Calculated properties

uranium copper silicide (UCu2Si2) in #139 / LDA / DOS within ~0.2 eV of EF: 1.470 states/eV per atom / degree of spin polarisation around EF: 70.96 % / max. atomic spin moment ms: 1.824 μ_B; vs experiment: ordered moment 2 μB (for U, neutron powder diffraction)
RuB2, (110) film, about 7 Å thick / LDA / DOS within ~0.2 eV of EF: 0.345 states/eV per atom
CaGa4 in I4/mmm, (100) surface, 6.5 Å film / GGA-PBEsol / DOS within ~0.2 eV of EF: 0.555 states/eV per atom
CrZn4 intermetallic in #87, (110) surface plane, slab thickness = 4.2 Å / HSE12s / DOS within ~0.2 eV of EF: 0.400 states/eV per atom / degree of spin polarisation around EF: -15.23 % / max. atomic spin moment ms: 3.983 μ_B
La6In2Al intermetallic in #189, (10-10) surface plane, slab thickness = 7.3 Å / LDA / DOS within ~0.2 eV of EF: 1.600 states/eV per atom
BaPd2Ag4 intermetallic in #139, (100) surface plane, slab thickness = 7.0 Å / LDA / DOS within ~0.2 eV of EF: 0.230 states/eV per atom
iron cobalt germanide (Fe2Co5Ge) in #55, (100) surface plane, slab thickness = 12.2 Å / HSE / DOS within ~0.2 eV of EF: 0.254 states/eV per atom / degree of spin polarisation around EF: -10.02 % / max. atomic spin moment ms: 3.344 μ_B
IrPtNi2Al4 intermetallic in #107, (100) surface plane, slab thickness = 10.1 Å / LDA / DOS within ~0.2 eV of EF: 0.401 states/eV per atom
magnesium rhodium silicide (MgRh2Si) in #63, (001) surface plane, slab thickness = 17.5 Å / r²SCAN+rVV10 / DOS within ~0.2 eV of EF: 0.435 states/eV per atom
BaCu2P2 in I4/mmm, (101) surface, 11.3 Å film / vdW-DF2 / DOS within ~0.2 eV of EF: 0.570 states/eV per atom
Co4Pt2Cu intermetallic in #166, (11-20) surface plane, slab thickness = 6.5 Å / GGA-PBEsol / DOS within ~0.2 eV of EF: 1.077 states/eV per atom / degree of spin polarisation around EF: -63.20 % / max. atomic spin moment ms: 1.962 μ_B
Hf2Zn in I4/mmm, (100) surface, 11.2 Å film / r²SCAN+SOC / DOS within ~0.2 eV of EF: 0.916 states/eV per atom
zirconium iridium phosphide (ZrIrP) in #62, (100) surface plane, slab thickness = 13.0 Å / GAM / DOS within ~0.2 eV of EF: 0.404 states/eV per atom
YZrBi intermetallic in #139, (100) surface plane, slab thickness = 6.4 Å / r²SCAN+SOC (remark: doubtful) / DOS within ~0.2 eV of EF: 1.380 states/eV per atom
YAg8 intermetallic in #139, (110) surface plane, slab thickness = 6.2 Å / r²SCAN+D3(BJ) / DOS within ~0.2 eV of EF: 0.370 states/eV per atom
iridium gold silicide (Ir2AuSi2) in #139, (101) surface plane, slab thickness = 6.9 Å / HISS+SOC / DOS within ~0.2 eV of EF: 0.292 states/eV per atom
Nb5Pt4Cu intermetallic in #123, (110) surface plane, slab thickness = 7.9 Å / r²SCAN (remark: doubtful) / DOS within ~0.2 eV of EF: 0.998 states/eV per atom
HfIn2 intermetallic in #65, (010) surface plane, slab thickness = 20.2 Å / HSE / DOS within ~0.2 eV of EF: 0.291 states/eV per atom
AuIn2Sn2Sb in R-3m, (11-20) surface, 10.8 Å film / WC (remark: doubtful) / DOS within ~0.2 eV of EF: 0.546 states/eV per atom
Mg3AgCu2 in P4/mmm, (110) surface, 8.8 Å film / LDA (remark: doubtful) / DOS within ~0.2 eV of EF: 0.376 states/eV per atom
AgSn in I4/m, (100) surface, 10.6 Å film / r²SCAN / DOS within ~0.2 eV of EF: 0.434 states/eV per atom
VW in Fd-3m, (111) surface, 14.1 Å film / MGGAC / DOS within ~0.2 eV of EF: 0.889 states/eV per atom
MoTaSe3Te in #8, ultrathin sheet, 2-layer-thick film / MS-B86bl / DOS within ~0.2 eV of EF: 0.269 states/eV per atom
ScTeSe4 in C2/m / HSE06+D3(BJ) / DOS within ~0.2 eV of EF: 0.370 states/eV per atom